Calculations on SnZnAl2O6 (P-6m2, No. 187) with PBEsol yield a DOS within ~0.2 eV of E_F of 0.091 states/eV per atom.

With r²SCAN, we obtain for Ni2CoPtGe2Si2 (Pm, No. 6) ((010) plane strained biaxially by -1%) a DOS within ~0.2 eV of E_F of 0.278 states/eV per atom.

Calculations on a 2D sheet of AlCuAsI (isotropic in-plane strain of +2.4%) with PBEsol yield a DOS within ~0.2 eV of E_F of 0.541 states/eV per atom.

With PBEsol, we obtain for IrRhCu6 (P-6m2) (+2.4% biaxial strain in the (0001) plane, other dimensions held) a DOS within ~0.2 eV of E_F of 0.939 states/eV per atom and a mean in-plane normal stress in the tension-positive convention of 9.673 GPa.

With r²SCAN, we obtain for Al2CuNi (P4/mmm, No. 123) a DOS within ~0.2 eV of E_F of 0.221 states/eV per atom and a Fermi velocity averaged over the Fermi surface of 9.166 10⁵ m/s.

Calculations on NiCoRu (P21/m, No. 11) with vdW-DF2 yield a DOS within ~0.2 eV of E_F of 1.438 states/eV per atom, a spin polarisation in the vicinity of the Fermi level of -16.11 % and a largest local magnetic moment (spin contribution) of 1.099 μ_B.

With r²SCAN, we obtain for Ti4CN3 (Cmmm) (+2% biaxial strain in the (001) plane) a DOS within ~0.2 eV of E_F of 0.360 states/eV per atom, a total energy per atom referenced to zero strain of 13.99 meV per atom and a mean in-plane normal stress in the tension-positive convention of 11.49 GPa.

Calculations on GeSb2Te4 (R-3m, No. 166) (-1% strain applied along the [1-100] axis) with LDA (remark: doubtful) yield a DOS within ~0.2 eV of E_F of 0.325 states/eV per atom.

Calculations on AgCo3 (P-6m2, No. 187) (at the lattice parameters of Co3Pd) with LDA yield a DOS within ~0.2 eV of E_F of 0.911 states/eV per atom, a Fermi velocity averaged over the Fermi surface of 2.978 10⁵ m/s, a spin polarisation in the vicinity of the Fermi level of -55.29 % and a largest local magnetic moment (spin contribution) of 1.503 μ_B.

Calculations on TlAgTe2 (I-4m2, No. 119) with r2SCAN+rVV10 yield a DOS within ~0.2 eV of E_F of 0.359 states/eV per atom and a Fermi velocity averaged over the Fermi surface of 8.538 10⁵ m/s.

Calculations on YGa2 (P6/mmm) with PBE yield a DOS within ~0.2 eV of E_F of 0.415 states/eV per atom and a Fermi velocity averaged over the Fermi surface of 6.439 10⁵ m/s.

With LDA, we obtain for MnInO3 (P63/mmc, No. 194) (-2.4% (0001) biaxial strain, out-of-plane dimension fixed) (remark: not the ground state) a DOS within ~0.2 eV of E_F of 0.143 states/eV per atom, a spin polarisation in the vicinity of the Fermi level of -15.69 % and a largest local magnetic moment (spin contribution) of 3.549 μ_B. When unstrained MnInO3 (hexagonal manganite, P63cm) is measured, the ordered moment is 3.25 μB (for Mn, 1.5 K, neutron powder diffraction).

Calculations on InPbTe (R-3m) (at 6 GPa) with vdW-DF-cx yield a DOS within ~0.2 eV of E_F of 0.365 states/eV per atom.

Calculations on CdHgSTe (P4/mmm) with PBEsol yield a DOS within ~0.2 eV of E_F of 0.306 states/eV per atom and a Fermi velocity averaged over the Fermi surface of 7.233 10⁵ m/s.

With r²SCAN, we obtain for CSi3 (P3m1, No. 156) ((0001) plane strained biaxially by +1%) a DOS within ~0.2 eV of E_F of 0.136 states/eV per atom, a total energy per atom referenced to zero strain of 1.912 meV per atom and a mean in-plane normal stress in the tension-positive convention of 2.215 GPa.

Calculations on PtZrSi2 (Pmc21, No. 26) with WC yield a DOS within ~0.2 eV of E_F of 0.500 states/eV per atom.